Calculated properties

Ca4IrO6 (R-3c); PBE0; computed band gap Eg 2.1 eV
LiV4O5F7 (P1); r2SCAN+U; Λ50 (r2SCAN+U phonon BTE, 300 K) 20.0 nm; 4-phonon to total scattering rate ratio τ_4ph⁻¹/τ_tot⁻¹ for heat-carrying modes (phonon BTE, r2SCAN+U, 300 K) 5.7 %
CoGa4 (R-3m), (11-26)-oriented surface, ISPIN = 1; DFT (r2SCAN); E_surf 1.1 J/m^2
chalcopyrite LiGaTe2, temperature: 300, grain: 20, mass of: Li, mass: 65.0; Boltzmann equation in r2SCAN, with Li's mass set to 65; average lattice thermal conductivity at room temperature for a grain size of 20 nm (BTE, r2SCAN, atomic mass of one element modified) 1.09 W m⁻¹ K⁻¹
Sc3P2Te (Immm); r2SCAN, for the best-conducting or the mean polarisation (remark: above a zero of ε1 at 1.13 eV that is too damped to count); lowest plasmon energy for the most conductive or the average polarisation 17.30 eV
MgHgZn2Se4 (I-42m), (102)-oriented surface; r2SCAN+rVV10; E_surf 0.5 J/m^2
InTe (R3m); HSE06+D3; computed band gap Eg 0.9 eV [experiment: InTe (tetragonal TlSe-type, I4/mcm): band gap 0.4 eV (77 K, scanning tunnelling spectroscopy)]
ZnAlSbTe (R3m), start: r²SCAN; GW (G0W0@r2SCAN); computed band gap Eg 2.3 eV
Ce3VO6 (R-3); Boltzmann equation in r2SCAN (remark: without scattering by electrons or spins); κL,max/κL,min at room temperature (r2SCAN, BTE) 1.34; lowest directional κL at room temperature (r2SCAN, phonon BTE) 4.23 W m⁻¹ K⁻¹; orientationally averaged κ_lat at room temperature from r2SCAN 5.19 W m⁻¹ K⁻¹
BaSF (C2/m), gap: HSE06; the Bethe-Salpeter equation (on r2SCAN's bands); Bethe-Salpeter binding energy Eb of the first singlet exciton 1.666 eV; energy separation from S1 to the first bright excitonic state 1286 meV; splitting between the lowest singlet and the first non-dark singlet 0.000 meV; singlet–triplet energy gap ΔEST 674.5 meV
Ti3Mo3B4 (Amm2); r2SCAN, with independent particles; extinction coefficient κ of the film at a wavelength of 193 nm 2.39; film refractive index at 193 nm 1.82; thickness for OD 3 at 193 nm 44 nm
Ba7SrTi8O24 (I4mm); hybrid DFT (HSE06); net spin moment 0.0 Bohr magnetons per atom
DySnO3Cl (C2/m); r2SCAN+rVV10; heat of formation -2.7 eV per atom
Mg3Hg2Se5 (I-4m2), wavelength: 940, thickness: 600, diameter: 5, bias: 1.2, gap: HSE06, bands: hse06, shift: -0.13; HSE06, with r2SCAN's spin-orbit correction and a shift set by hand (remark: with an input set by hand); computed absorber energy bandgap (Eg) in the photodiode 1.24 eV
Ag4Au5Ga2 (Pbam); DFT (r2SCAN); B0 118 GPa
Y2NiGaGe5 (Amm2); PBEsol with the coupling to phonons; Sommerfeld coefficient 12.22 mJ/(mol K²)